Calculated properties

We ran LDA on the (11-20) surface of delafossite PdCoO2 [R-3m] (4.2 Å film) and found that its total magnetic moment per atom is 0.29 μB per atom.
When triclinic CoPt [P-1] is calculated with PBEsol, the total magnetic moment per atom is 1.10 μB per atom. Experiment gives CoPt (P4/mmm) a saturation moment per atom of 1.2 μB (magnetization).
When the (110) surface of VRhSb [F-43m] (6.4 Å film) is calculated with PBEsol, the total magnetic moment per atom is 0.33 μB per atom.
We ran PBEsol on cubic Co11Pb4Si [Pm-3m] and found that its total magnetic moment per atom is 0.79 μB per atom.
We ran HSE12 on MnCo4Ni4 [I4/mmm] and found that its total magnetic moment per atom is 1.72 μB per atom.
We ran r2SCAN on trigonal VHf2S6 [P-31m] and found that its total magnetic moment per atom is 0.11 μB per atom.
We ran r2SCAN on Fe2Co4Si3Ge [Pmm2] and found that its total magnetic moment per atom is 0.61 μB per atom.
When a (1 0 0)-oriented orthorhombic Nb5Fe surface [Cmmm] (4.5 Å thick film) is calculated with MS-B86bl, the total magnetic moment per atom is 0.02 μB per atom.
When cubic CmPd3 [Pm-3m] is calculated with v2-sregTM (remark: not the ground state), the total magnetic moment per atom is 1.77 μB per atom.
When rhombohedral Co3Zn [R-3m] is calculated with HISS, the total magnetic moment per atom is 1.38 μB per atom.
When a (1 1 0)-oriented cubic V2WFe surface [Fm-3m] (6.2 Å thick film) is calculated with LDA (remark: doubtful), the total magnetic moment per atom is 0.19 μB per atom.
We ran PBEsol on a (1 0 0)-oriented tetragonal Np2Pt2In surface [P4/mbm] (3.8 Å thick film) (remark: not the ground state) and found that its total magnetic moment per atom is 1.69 μB per atom.
We ran HISS on a (11-20)-oriented trigonal InZnVF6 surface [P312] (5.3 Å thick film) and found that its total magnetic moment per atom is 0.22 μB per atom.
We ran PBEsol on Co6AlAgCu6 [Pm] and found that its total magnetic moment per atom is 0.69 μB per atom.
We ran PBEsol on a (1 0 0)-oriented tetragonal MnFe3 surface [I4/mmm] (3.4 Å thick film) and found that its total magnetic moment per atom is 2.83 μB per atom.
We ran LDA on orthorhombic Co2IrNi3GeSi5 [Pmm2] and found that its total magnetic moment per atom is 0.05 μB per atom.
When a (1 1 0)-oriented cubic MgNbCo2 surface [Fm-3m] (6.3 Å thick film) is calculated with r²SCAN+rVV10, the total magnetic moment per atom is 0.44 μB per atom.
When the (10-11) surface of corundum-type V2O3 [R-3c] (4.0 Å film) is calculated with HISS, the total magnetic moment per atom is 0.40 μB per atom.
When a thin (010)-oriented layer of CaPtGa2 (t ≈ 10 Å, outermost Ca atoms replaced with Eu) is calculated with HISS, the total magnetic moment per atom is 0.92 μB per atom.
When wolframite-type nickel(II) molybdate is calculated with HSE06 (remark: not the ground state), the total magnetic moment per atom is 0.33 μB per atom.
We ran PBEsol+SOC on a thin (100)-oriented layer of BaYb2NiO5 (t ≈ 7 Å, outermost Ni atoms replaced with Mn) (remark: doubtful; 4f moments left out) and found that its total magnetic moment per atom is 0.19 μB per atom.
When the (001) surface of Nb6Mo5Co [Immm] (6.7 Å film) is calculated with PBEsol, the total magnetic moment per atom is 0.13 μB per atom.
When a (1 0 0)-oriented orthorhombic Rb2AgVSe4 surface [Fddd] (4.4 Å thick film) is calculated with PBEsol, the total magnetic moment per atom is 0.25 μB per atom.
When UPt3 [P63/mmc] is calculated with PBEsol, the total magnetic moment per atom is 0.32 μB per atom.
When a (100) film of ScFeSi (about 10 Å thick (on the ordered crystal's own axes), with Mn for the outermost Fe) is calculated with r2SCAN (remark: doubtful: the cell isn't fully relaxed), the total magnetic moment per atom is 0.73 μB per atom.
We ran r2SCAN on cubic Rb3CrF6 [Fm-3m] and found that its total magnetic moment per atom is 0.30 μB per atom.
We ran LDA+U on tetragonal MnFe2F8 [I-42m] (remark: not the ground state) and found that its total magnetic moment per atom is 1.36 μB per atom.
When the (001) surface of Rh4Co [C2/m] (16.8 Å film) is calculated with PBEsol, the total magnetic moment per atom is 0.40 μB per atom.
We ran GAM on orthorhombic VFe2Sn3 [Cmmm] and found that its total magnetic moment per atom is 0.93 μB per atom.
We ran PBEsol on tetragonal Fe7Co [P4/mmm] and found that its total magnetic moment per atom is 2.23 μB per atom.
We ran HISS on the (0001) surface of Sr3MnN3 [P63/m] (10.4 Å film) and found that its total magnetic moment per atom is 0.14 μB per atom.
We ran LDA on a thin (0001)-oriented layer of Cr2Mn (slab thickness ca. 12 Å, Miller indices {111} in the underlying cubic lattice, W substitution at the outermost Cr positions) and found that its total magnetic moment per atom is 0.13 μB per atom.